Calculated properties

Task: estimate the PBE+U result for CdZnCrO4 in P4322.
Answer: volume 12.0 Å³/atom

Q: What does MACE-MPA-0 (machine-learned potential) give for Ru2CoNi in No. 166?
A: The volume is 12.6 Å³/atom.

Q: What does WC give for RuNiAl2 in No. 123 (-0.5% uniaxial strain along [100])?
A: The volume is 12.6 Å³/atom.

Q: What does DFT (LDA) give for SbB7N8 in No. 25?
A: The volume is 9.7 Å³/atom.

Measurements on unstrained HgTe (F-43m) find a volume of 33.70 Å³/atom (diffraction).
Q: What does PET-OMat-S+D3(BJ) (machine-learned potential) give for cinnabar-type HgTe (-2% biaxial strain in the (0001) plane)?
A: The volume is 29.8 Å³/atom.

Task: estimate the SevenNet-0 (machine-learned potential) result for ordered Mg0.5Zn0.5S in No. 166.
Answer: volume 17.2 Å³/atom

Task: estimate the PET-OMat-S (machine-learned potential) result for PbCdGeS4 in No. 82.
Answer: volume 29.7 Å³/atom

Task: estimate the DFT-PBE result for SiWO5 in I4mm (at 3 GPa).
Answer: volume 14.8 Å³/atom